M'-yttrium orthotantalate [#13] | TPSS | electron band mass 1.71 m0
Hf3SnO8 (hafnium tin oxide) [#47] | DFT (PBEsol) | theoretical density 10.15 g/cm³ | average nearest-neighbor distance 2.173 angstrom | a-axis length 3.536 angstrom | b-axis length 5.040 angstrom | unit-cell edge length c 7.182 angstrom | mean distance between the tin site and the 8 closest atoms 2.192 angstrom
intermetallic MnFe2Co [#166] | MACE-MPA-0 (machine-learned potential) | lowest zone-center optical phonon frequency (negative if imaginary) 82.43 1/cm
rutile GeO2 [P42/mnm], at 9 GPa | vdW-DF-cx (remark: doubtful: the differences between the cells may be largely numerical noise or rounding) | lowest zone-center optical phonon frequency (negative if imaginary) 53.46 1/cm
AlVAs2I2 [#38], -3% [100] uniaxial strain | PBE+D3(BJ) | electronic density of states near the Fermi level (within about 0.4 eV) 0.486 states/eV per atom | largest local spin magnetic moment μ_spin 2.303 Bohr magnetons | E_strained − E_unstrained 4.084 meV/atom | uniaxial normal stress (compression negative) -1.808 GPa
CsCl-type LiPd | DFT (PBEsol) | formation energy per atom -0.36 eV/atom
PbSnSeTe [#123], (001)-plane biaxial strain: +1.2% | WC | E_strained − E_unstrained 3.862 meV/atom | average in-plane stress (tensile positive) 1.625 GPa
In2SnO5 (indium tin oxide) [#62] | HSE06@PBE | calculated smallest valence-to-conduction band gap at the same k-point 2.455 eV
B2 TiZn | DFT (PBE) | theoretical density 6.064 g/cm³ | average nearest-neighbor distance 2.721 angstrom | a-axis length 3.142 angstrom | mean distance between the titanium site and the 8 closest atoms 2.721 angstrom [experiment: a = 3.146 Å (B2 (CsCl type))]
InTlTe (indium thallium telluride) [#62] | PET-MAD-S 1.6 (machine-learned potential) (remark: doubtful: it relaxed to a cell whose proportions differ from the given one's by over 8%) | lowest zone-center optical phonon frequency (negative if imaginary) -32.45 1/cm
CPb3 [P-4m2] | DFT (PBE) | average volume per atom 29.0 A^3/atom
YRe2SiC [#63] | PW91 | electronic density of states near the Fermi level (within about 0.2 eV) 0.448 states/eV per atom
alpha-cristobalite SiO2 [P43212] | DFT-LDA | electron band mass 0.53 m0 [experiment: SiO2 (amorphous): electron mass = 0.5 m_e (film, tunnelling effective mass, thermally grown thin oxide, Fowler-Nordheim tunnelling)]
CsKMgSe2 [P-4m2], at 1.5 GPa | GW (G₀W₀@PBE) | calculated smallest valence-to-conduction band gap at the same k-point 3.232 eV
L11 NiCu, P = 1.5 GPa | DFT (PBE) | average volume per atom 11.2 A^3/atom
CdSb2 (cadmium antimonide) [#33] | PET-MAD-S 1.6 (machine-learned potential) | formation energy per atom -0.05 eV/atom
intermetallic NiFe [#166], (0001)-plane biaxial strain: +1.5% | DFT (r2SCAN) | electronic density of states near the Fermi level (within about 0.2 eV) 0.912 states/eV per atom | average Fermi velocity 3.641 10⁵ m/s | spin polarisation in the vicinity of the Fermi level -71.03 % | largest local spin magnetic moment μ_spin 2.867 Bohr magnetons [experiment: unstrained NiFe (alloy, Fm-3m): ordered moment = 2.6 μB (for Fe, neutron diffuse scattering)]
LaRhSi3 (lanthanum rhodium silicide) [#107], under +1.2% shear between [100] and [001] | DFT (PBEsol) (remark: without LO-TO splitting) | highest phonon wavenumber at q = 0 (without LO–TO splitting) 369 1/cm
eta-Fe5Si3 | DFT (PBE) | electronic density of states near the Fermi level (within about 0.4 eV) 0.852 states/eV per atom | spin polarisation in the vicinity of the Fermi level -47.80 % | largest local spin magnetic moment μ_spin 1.868 Bohr magnetons [experiment: ordered moment = 1.55 μB (D8_8 (Mn5Si3 type), for Fe, 0 K, 6g site)]
Al4PAs2Sb [#6], (010)-plane biaxial strain: -1.5% | PET-OMAD-S (machine-learned potential) | lowest zone-center optical phonon frequency (negative if imaginary) 51.92 1/cm
CaCu5-type YNi5 | WC (remark: doubtful: it includes the strain energy of another functional's geometry) | formation energy per atom -0.32 eV/atom [experiment: formation enthalpy = -204.6 kJ/mol (298 K, experimental value quoted from Pasturel et al.)]
In3AlSb2As2 [#5], (100)-plane biaxial strain: +1.6% | MACE-MPA-0+D3(BJ) (machine-learned potential) | average volume per atom 30.2 A^3/atom
half-Heusler YNiBi [#216] | GW (G₀W₀@PBEsol) | calculated VBM–CBM gap 0.65 eV
intermetallic Sc2Ga [#194] | PET-MAD-S 1.6 (machine-learned potential) (remark: without LO-TO splitting) | highest phonon wavenumber at q = 0 (without LO–TO splitting) 260 1/cm